DFT results

According to DFT-PBEsol, CoAsS [No. 31] has a cell volume per atom of 14.3 Å³ per atom. In experiments on CoAsS (Pca21), the volume is 14.51 Å³/atom (diffraction).
According to DFT-HSE06, MgZnGeSiAs4 [No. 82] has a cell volume per atom of 23.1 Å³ per atom.
According to DFT (LDA), ScPt2Ga [P4/mmm] has a cell volume per atom of 15.6 Å³ per atom.
At the DFT-PBEsol level, W8Co [No. 139] shows a cell volume per atom of 15.2 Å³ per atom.
According to PET-OMAD-S (machine-learned potential), TiCuAg [No. 191] has a cell volume per atom of 14.7 Å³ per atom.
At the SevenNet-l3i5 (machine-learned potential) level, Y3SnN [Pm-3m] shows a cell volume per atom of 22.0 Å³ per atom.
At the DFT-PBEsol level, gamma-ZrH [P42/mmc] (+1.6% biaxial strain in the (001) plane) shows a cell volume per atom of 12.9 Å³ per atom. Measurements on unstrained ZrH (P42/mmc) find a volume of 13.01 Å³/atom (diffraction).
At the r²SCAN+D3(BJ) level, Sc4Se3Te3 [R-3m] shows a cell volume per atom of 26.8 Å³ per atom.
According to rVV10, Ti2ZrMoS8 [No. 10] (uniaxial strain ∥ [100]: -1.5%) has a cell volume per atom of 20.0 Å³ per atom.
At the PET-OMAD-S (machine-learned potential) level, Ge3SiC [Ima2] shows a cell volume per atom of 17.5 Å³ per atom.
At the GFN1-xTB (tight binding) level, 1T-WSe2 [No. 164] shows a cell volume per atom of 18.1 Å³ per atom. Experiment gives WSe2 (P63/mmc) a volume of 20.26 Å³/atom (diffraction).
At the r²SCAN+D4 level, C4H20B4Cl2N2O6 [No. 2] shows a cell volume per atom of 9.4 Å³ per atom.
At the HSE06+D3 level, C18H22Al2O4Se2 [No. 2] (under 2 GPa) shows a cell volume per atom of 9.7 Å³ per atom. Experimentally, C18H22Al2O4Se2 (P-1) at ambient pressure has a volume of 11.39 Å³/atom (163 K, diffraction).
According to PET-OMat-S (machine-learned potential), Ti2Pb3 [No. 43] has a cell volume per atom of 24.1 Å³ per atom.
According to DFT-r2SCAN, Co2AlSi [No. 225] (nonmagnetic calculation) has a cell volume per atom of 10.7 Å³ per atom.
At the DFT-HSE06 level, Mg6Zn3HgS2Te8 [No. 8] ((100) biaxial strain, ε = -2%) shows a cell volume per atom of 29.5 Å³ per atom.
At the MACE-MPA-0 (machine-learned potential) level, LaNiNb2O7I [No. 123] shows a cell volume per atom of 15.8 Å³ per atom.
According to DFT-PBEsol, alpha-cristobalite SiO2 [P41212] has a cell volume per atom of 14.9 Å³ per atom. As measured, SiO2 (P41212) has a volume of 14.27 Å³/atom (296 K, diffraction).
According to PET-MAD-S 1.6 (machine-learned potential), AuIn2 [No. 225] ((110) biaxial strain, ε = -1.5%) has a cell volume per atom of 23.4 Å³ per atom. As measured, unstrained AuIn2 (Fm-3m) has a volume of 22.91 Å³/atom (diffraction).
At the DFT-PBEsol level, Ag3HfF7 [No. 8] (uniaxial strain ∥ [100]: +1.2%) shows a cell volume per atom of 14.4 Å³ per atom.
According to DFT-PBEsol, Ag3In4Sn [No. 99] has a cell volume per atom of 21.4 Å³ per atom.
According to WC, CdHg4S3Te2 [No. 44] has a cell volume per atom of 28.2 Å³ per atom.
At the WC level, WMnFeAl [No. 216] shows a cell volume per atom of 12.4 Å³ per atom.
According to DFT-PBEsol, Cr2Co3Sn2 [No. 160] ((0001) biaxial strain, ε = +2%) has a cell volume per atom of 14.3 Å³ per atom.